Computed values

At the revPBE level, YIn2N3 in P-3m1 shows a reciprocal of the direction-averaged inverse hole effective mass of 0.669 m_e, a modulus of rigidity (Hill average) of 81.60 GPa, an E_VRH of 205.9 GPa, an elastic constant C11 of 281.5 GPa and an elastic constant C12 of 86.86 GPa.
At the r2SCAN meta-GGA level, cubic perovskite SrNbO3 in Pm-3m (uniaxial ε_[110] = -1.5%, ε⊥ = 0) (remark: doubtful) shows a DOS within ~0.2 eV of EF of 0.242 states/eV per atom.
According to DFT (PBE), TiNiSi-type MnCoSi has a first-shell Mn bond distance (max.) of 2.755 angstrom.
According to DFT (PBE), bütschliite K2CaC2O6 has a cell length a of 5.444 angstrom, a lattice constant c of 18.57 angstrom, a D_calc of 2.490 g/cm3, an average nearest-neighbor distance ⟨dNN⟩ of 1.680 angstrom, a shortest center-to-vertex distance in the Ca coordination polyhedron of 2.344 angstrom and a first-shell Ca bond distance (max.) of 2.344 angstrom. In experiments on it, a = 5.38, c = 18.12 Å (bütschliite) and the density is 2.61 g/cm³ (bütschliite, X-ray density).
According to DFT (PBEsol), InGaSb2 in Pmmn has a cell length a of 4.260 angstrom, a lattice parameter b of 5.781 angstrom, a lattice constant c of 9.713 angstrom, a D_calc of 5.942 g/cm3, an average nearest-neighbor distance ⟨dNN⟩ of 2.727 angstrom and a shortest center-to-vertex distance in the In coordination polyhedron of 2.933 angstrom.
According to r2SCAN meta-GGA, LaTaO4 in P2/c (uniaxial ε_[001] = +1%, ε⊥ = 0) (remark: without LO-TO splitting) has a highest optical phonon frequency at Γ of 789 1/cm. As measured, unstrained LaTaO4 (P21/c) has a highest zone-centre phonon of 832 cm⁻¹ (polycrystal, 97.5% dense, infrared reflectivity fit).
According to SevenNet-l3i5 (machine-learned potential), Cu2AlGaO4 in P-3m1 has an average volume per atom of 10.8 Å^3/atom.
At the DFT (PBE) level, orthorhombic MgSiN2 in Pna21 (-2% [100] uniaxial strain) shows an effective mass of electrons of 0.35 m_e.